DFT results

r²SCAN+rVV10 shifted to the HSE06 gap run on Rb₃CeHo₃Se₈ (R3̄m) finished: static refractive index n(0) = 2.28, electronic part of the relative permittivity (ε_el) = 5.18, n(589 nm) = 2.52, birefringence Δn at long wavelengths = 0.202, birefringence value (Δn) at λ = 589 nm = 0.380, direct absorption onset at α = 1 μm⁻¹ = 2.36 eV
r²SCAN shifted to the HSE06 gap run on MgO (R3̄m) finished: static refractive index n(0) = 1.70, electronic part of the relative permittivity (ε_el) = 2.89, n(589 nm) = 1.72, birefringence Δn at long wavelengths = 0.005, birefringence value (Δn) at λ = 589 nm = 0.005, constringence = 61 [measured: MgO (Fm-3m): refractive index = 1.735 (at 589 nm); MgO (rocksalt, Fm-3m): electronic permittivity = 2.95 (single crystal, 295 K, infrared reflectance)]
r²SCAN shifted to the HSE06 gap run on Cs3TlF6 (I4/mmm) finished: static refractive index n(0) = 1.51, electronic part of the relative permittivity (ε_el) = 2.27, n(589 nm) = 1.52, birefringence Δn at long wavelengths = 0.000, birefringence value (Δn) at λ = 589 nm = 0.000, constringence = 56
r²SCAN+rVV10 shifted to the HSE06 gap run on Cs₂Rb₃AuP₂ (P6₃/mmc) finished: static refractive index n(0) = 2.51, electronic part of the relative permittivity (ε_el) = 6.30, n(589 nm) = 2.57, birefringence Δn at long wavelengths = 0.594, birefringence value (Δn) at λ = 589 nm = 0.357, direct absorption onset at α = 1 μm⁻¹ = 1.48 eV
r²SCAN+rVV10 shifted to the HSE06 gap run on Li₂CaNpBr₈ (P1̄) finished: static refractive index n(0) = 1.83, electronic part of the relative permittivity (ε_el) = 3.36, n(589 nm) = 1.89, birefringence Δn at long wavelengths = 0.065, birefringence value (Δn) at λ = 589 nm = 0.083, constringence = 19
r²SCAN shifted to the HSE06 gap run on CsCO₂F (P2₁/m) finished: static refractive index n(0) = 1.45, electronic part of the relative permittivity (ε_el) = 2.10, n(589 nm) = 1.46, birefringence Δn at long wavelengths = 0.140, birefringence value (Δn) at λ = 589 nm = 0.147, constringence = 71
r²SCAN+rVV10 shifted to the HSE06 gap run on (N₂H₆)(C₂O₂N₈) (P1̄) finished: static refractive index n(0) = 1.82, electronic part of the relative permittivity (ε_el) = 3.33, n(589 nm) = 1.87, birefringence Δn at long wavelengths = 0.465, birefringence value (Δn) at λ = 589 nm = 0.506, constringence = 24
r²SCAN shifted to the HSE06 gap run on CsHo(SeO₄)₂ (P3̄) finished: static refractive index n(0) = 1.61, electronic part of the relative permittivity (ε_el) = 2.60, n(589 nm) = 1.63, birefringence Δn at long wavelengths = 0.018, birefringence value (Δn) at λ = 589 nm = 0.018, constringence = 56